Calculated properties

Task: estimate the PBE result for La4Cu2S3 (space group P-3m1, #164).
Answer: E_f -1.49 eV per atom

Task: estimate the r²SCAN result for Os3IrB4 (space group Pmm2, #25).
Answer: E_f -0.24 eV per atom

Q: What does r²SCAN give for Ti2ON2 (space group C2/c, #15)?
A: The E_f is -2.08 eV per atom.

Q: What does r²SCAN give for ThIrSi3 (space group I4mm, #107)?
A: The E_f is -0.86 eV per atom.

Task: estimate the r²SCAN result for PrPO4 (space group P21/c).
Answer: E_f -3.25 eV per atom
When PrPO4 (P21/c) is measured, the formation enthalpy is -1983 kJ/mol (powder, 298 K, oxide melt solution calorimetry).

Q: What does PBE give for ScMg3 (space group I-43m)?
A: The E_f is 0.00 eV per atom.

Task: estimate the r²SCAN result for LiAlO2 (space group I-42d, #122).
Answer: E_f -2.94 eV per atom
As measured, LiAlO2 (P41212) has a formation enthalpy of -1188 kJ/mol (298.15 K, isoperibol solution calorimetry).

Q: What does r²SCAN+U give for CuMnO2 (space group C2/m)?
A: The E_f is -1.50 eV per atom.